Simulation summary

PET-OMat-S (machine-learned potential) gives Hf2 Ir1 Si2 [No. 127] a formation enthalpy of -0.98 eV atom⁻¹.
RPA@r²SCAN gives Sc2SbTe [R-3m] a formation enthalpy of -1.18 eV atom⁻¹.
PET-MAD-S 1.6 (machine-learned potential) gives C4 Ta3 Ti1 [No. 221] a formation enthalpy of -0.85 eV atom⁻¹.
HSE06 gives Al1 Co2 Fe4 Hf4 In3 Rh2 [No. 42] a formation enthalpy of -0.20 eV atom⁻¹.
LDA predicts that Mg3TaAu4 [P4/mmm] has a formation enthalpy of -0.46 eV atom⁻¹.
PET-OMat-S (machine-learned potential) predicts that D019 Ti3Sn [P63/mmc] has a formation enthalpy of -0.31 eV atom⁻¹.
Experimentally, IrSi (Pnma) has a formation enthalpy of -133.89 kJ/mol. PET-MAD-S 1.6 (machine-learned potential) gives IrSi [P63/mmc] a formation enthalpy of -0.62 eV atom⁻¹.
rev-vdW-DF2 gives Pt2 S3 Se3 Ti1 [No. 146] a formation enthalpy of -0.65 eV atom⁻¹.
RPA@r²SCAN gives Ca1 Hf1 N2 [No. 141] a formation enthalpy of -1.58 eV atom⁻¹.
rev-vdW-DF2 gives Zr3SSe5 [Cm] a formation enthalpy of -1.42 eV atom⁻¹.
r2SCAN gives Mo2 N3 Ta1 [No. 155] a formation enthalpy of -0.72 eV atom⁻¹.
When TiAg (P4/nmm) is measured, the formation enthalpy is -3.199 kJ/mol (powder, direct synthesis calorimetry). PBEsol predicts that TiAg [Fd-3m] (remark: doubtful: the cell isn't fully relaxed) has a formation enthalpy of 0.23 eV atom⁻¹.
Experiment gives V2N (P-31m) a formation enthalpy of -264.5 kJ/mol, or -0.9138 eV/atom (298 K). r2SCAN predicts that V2N (divanadium nitride) [No. 136] has a formation enthalpy of -1.00 eV atom⁻¹.
MACE-MPA-0 (machine-learned potential) predicts that Al1 K1 O6 Pb1 Sn1 [No. 146] has a formation enthalpy of -1.81 eV atom⁻¹.
rSCAN gives Al1 Cu1 Ir1 Nb1 [No. 215] (remark: doubtful: it includes the strain energy of another functional's geometry) a formation enthalpy of -0.43 eV atom⁻¹.
r2SCAN predicts that Co1 Cs2 O6 Rb1 [No. 225] has a formation enthalpy of -0.89 eV atom⁻¹.
PBEsol gives TaRh4Al5 [P4/mmm] a formation enthalpy of -0.91 eV atom⁻¹.
r2SCAN predicts that PdAu2 [Cmcm] has a formation enthalpy of -0.10 eV atom⁻¹.
LAK gives Ba1 In4 O8 Pb1 [No. 6] (remark: doubtful: it includes the strain energy of another functional's geometry) a formation enthalpy of -1.92 eV atom⁻¹.
LDA gives Mo1 N2 Ta1 [No. 25] (Pmm2 atomic arrangement with 33% mixed pairs) (remark: doubtful: it includes the strain energy of another functional's geometry) a formation enthalpy of -1.15 eV atom⁻¹.
MACE-MPA-0 (machine-learned potential) predicts that Ge1 Pt1 Te1 [No. 29] has a formation enthalpy of -0.47 eV atom⁻¹.
MACE-MPA-0 (machine-learned potential) predicts that Al3 Te2 [No. 166] has a formation enthalpy of -0.09 eV atom⁻¹.
PBEsol predicts that Cd4 Se2 Te3 Zn1 [No. 8] has a formation enthalpy of -0.44 eV atom⁻¹.
rev-vdW-DF2 gives C2 Si1 Sn1 [No. 160] a formation enthalpy of 0.60 eV atom⁻¹.